Simulation summary

[r2SCAN] CdRh2Se4 (space group Fd-3m): elastic shear modulus = 31 GPa, elastic modulus (E) = 84 GPa
[r2SCAN] LuTh2SbO4 (space group P4/mmm): density ρ = 9.70 g/cm3, formation energy with respect to competing phases = 51 meV atom⁻¹, energy of cohesion = 7.16 eV atom⁻¹
[HSE06 with spin-orbit coupling] HgHfF6 (space group P-31c): HSE06 direct–fundamental gap difference including SOC = 0.00 eV, HSE06 energy gap without minus with spin-orbit interaction = 0.18 eV
[PBE] TbBeSi2 (space group Cmcm): average volume per atom = 16.5 Å^3/atom
[HSE06+D3] Cu2Hg2Se2IBr (space group Pmma): total magnetic moment per atom = 0.00 μ_B/atom
[r2SCAN] copper(II) aluminate spinel (remark: the magnetic order is undecided): max. atomic moment = 0.69 Bohr magnetons, saturation magnetization = 0.00 T, modulus of the electron spin polarization P(EF) = 0.0 %
[r2SCAN+rVV10] Hf5FeTe2 (space group I4/mcm): ΔHf = -0.43 eV atom⁻¹
[r2SCAN] NaZnAl3As4 (space group P-43m): average volume per atom = 22.1 Å^3/atom
[r2SCAN+rVV10] TlUS3 (space group Pnma): ΔHf = -1.21 eV atom⁻¹
[r2SCAN] ReZn (space group R-3m): density ρ = 14.36 g/cm3, energy of cohesion = 4.45 eV atom⁻¹, total density of states (TDOS) at EF = 0.34 per eV per atom
[r2SCAN+rVV10] Ta2HgAs (space group P4/nmm): ΔHf = -0.29 eV atom⁻¹
[PBEsol] Sc5ZnSb3 (space group P63/mcm): ΔHf = -0.84 eV atom⁻¹
[r2SCAN+rVV10] CsTl2VO4 (space group P21/m): average volume per atom = 20.6 Å^3/atom
[r2SCAN+rVV10] FeVO3 (space group R3c): max. atomic moment = 3.69 Bohr magnetons, saturation magnetization = 0.71 T, modulus of the electron spin polarization P(EF) = 100 %, magnetic energy difference ΔE = E_other − EFM (lowest-energy other order) = -226 meV per magnetic atom; vs experiment: FeVO3 (phase not stated): saturation moment per atom = 0.03 μB (4.2 K, at 11 kG, weak net moment, vibrating coil magnetometer)
[r2SCAN+U] Cr2TiVO8 (space group Imm2): ΔHf = -2.48 eV atom⁻¹
[r2SCAN] Zr2Co2In (space group P4/mbm), no spin: ΔHf = -0.27 eV atom⁻¹
[r2SCAN] Rb2HgF4 (space group I4/mmm): total magnetic moment per atom = 0.00 μ_B/atom
[r2SCAN+rVV10] K2Tl8Se5 (space group C2): average volume per atom = 31.1 Å^3/atom
[r2SCAN] Zr5Si3C (space group P63/mcm): total magnetic moment per atom = 0.00 μ_B/atom
[r2SCAN] La2ScGa3 (space group P63/mmc): density ρ = 6.26 g/cm3, energy of cohesion = 4.05 eV atom⁻¹, total density of states (TDOS) at EF = 0.397 per eV per atom
[r2SCAN] NaSc2TaC2 (space group P63/mmc), no spin: K0 = 71 GPa
[r2SCAN] hydrophilite (calcium dichloride), (110) face: ionization energy = 7.82 eV
[r2SCAN] LiTiOF3 (space group Pna21): calculated band-gap energy = 3.39 eV
[PBE] D03 TbMg3: average volume per atom = 24.6 Å^3/atom; vs experiment: volume = 24.27 Å³/atom (diffraction)
[TASK] LiTi2N3 (space group C2/m): calculated offset of the lowest direct gap above the band gap from the TASK meta-GGA = 0.73 eV
[PBE] MgFe6Ge6 (space group P6/mmm): max. atomic moment = 1.62 Bohr magnetons, saturation magnetization = 0.00 T, modulus of the electron spin polarization P(EF) = 0.0 %, magnetic energy difference ΔE = E_other − EFM (lowest-energy other order) = -26 meV per magnetic atom; vs experiment: ordered moment = 1.59 μB (for Fe, powder neutron diffraction)
[r2SCAN+rVV10] K5AuSb2 (space group Pmmn): total magnetic moment per atom = 0.00 μ_B/atom
[r2SCAN+rVV10] ZnAl4TcS8 (space group Cm): total magnetic moment per atom = 0.00 μ_B/atom
[HSE06] Fe2Ga2S5 (space group R-3m): calculated band-gap energy = 1.78 eV
[r2SCAN+rVV10] ordered Sr0.5Ca0.5I2 (space group Imma): ΔHf = -1.88 eV atom⁻¹
[r2SCAN+rVV10] WSeS (space group R-3m): density ρ = 7.99 g/cm3, energy of cohesion = 5.46 eV atom⁻¹
[r2SCAN+rVV10] CdPO3 (space group R-3): elastic shear modulus = 20 GPa, elastic modulus (E) = 52 GPa